formula; space group; case; experimental value; method; result
RbOH; P21/m; -; -; r²SCAN; effective mass of electrons 0.44 m₀
8H-SiC; P63mc; +1.5% uniaxial strain along [11-20]; unstrained SiC (α, P63mc): electron mass 0.6 m_e (averaged effective mass); r²SCAN; effective mass of electrons 0.38 m₀
YCuOS; #25; -; -; PBEsol; formation energy -1.77 eV per atom
PbFCl-type BaFI; -; +0.8% uniaxial strain along [100]; unstrained BaFI (P4/nmm): volume 28.74 Å³/atom (diffraction); CHGNet 0.3.0 (machine-learned potential); volume per atom 30.7 Å3/atom
Ge2Ga2Te5; #164; -1.5% biaxial strain in the (0001) plane; -; rev-vdW-DF2; strain perpendicular to the (0001) plane 1.538 %
tantalum(IV) sulfide; -; 2D sheet, -0.75% biaxial strain in its plane; -; PBEsol; calculated band-gap energy 0.00 eV
Mo6PtAl; Pm-3; -2% uniaxial strain along [001]; -; SevenNet-0 (machine-learned potential); volume per atom 15.5 Å3/atom
cubic SrTiO3; Pm-3m; +2% biaxial strain in the (110) plane; unstrained SrTiO3 (Pm-3m): electronic permittivity 6.2 (square of refractive index), refractive index 2.49 (average index, visible); LDA; "one-third of the trace of the high-frequency dielectric tensor 6.429; orientationally averaged refractive index in the long-wavelength limit 2.535"